DFT results

crystal, symmetry, case, method, computed energy gap [eV], experimental value
trigonal CrSn₄C₅, P3m1, -, DFT-HSE06, 0.00, -
rhombohedral NiMoCl₆, R3̄, -, DFT-PBEsol, 0.00, -
tetragonal Ba₂TiSnS₆, P4mm, "under biaxial strain of -2.4% in the (001) plane, other dimensions fixed", DFT-r2SCAN, 0.00, -
monoclinic C₁₀H₁₀F₆BrN₂P, C2/m, -, r2SCAN+rVV10+SOC, 4.39, -
Sn5STe4, R-3m, at 2 GPa, optB88-vdW, 0.00, -
trigonal Hf₂Pt₃Si₄, P3̄m1, -, DFT-HSE06, 0.00, -
triclinic Sc₂Si₄O₁₁, P1̄, "under uniaxial strain of +1.6% in the [100] direction, other dimensions fixed", GW (G0W0 from HSE06), 7.70, -
AgGaS2, P3m1, +1.5% uniaxial strain along [11-20], GLLB-SC, 1.67, unstrained AgGaS2 (I-42d): band gap = 2.58 eV
tetragonal ScVFe₂C, P4/mmm, -, DFT (LDA), 0.00, -
tetragonal UCuAs₂, P4/nmm, (001) plane strained biaxially by +1.5%, DFT-HSE06, 0.00, -
monoclinic FeGaO₄, P2₁/c, in the RuGaO₄ lattice, DFT-HSE06, 0.00, -
tetragonal silver selenogallate, P4̄m2, -, DFT-HSE06, 0.94, "AgGaSe2 (chalcopyrite, I-42d): band gap = 1.8 eV (298 K, direct)"
WSSe, P3m1, -0.75% biaxial strain in the (0001) plane, GLLB-SC, 1.17, "WSSe (R3m): optical gap = 1.77 eV (film, 1 layer, 295 K, micro-photoluminescence peak)"
monoclinic C₂₂H₁₄N₂O₂S, C2/c, (100) plane strained biaxially by -0.8%, PBE0-1/3, 3.85, -
tetragonal ScPtCo₂, P4/mmm, 90° spin spiral, DFT (LDA), 0.00, -
Rh2MnIn, P4/mmm, spins parallel, WC, 0.00, -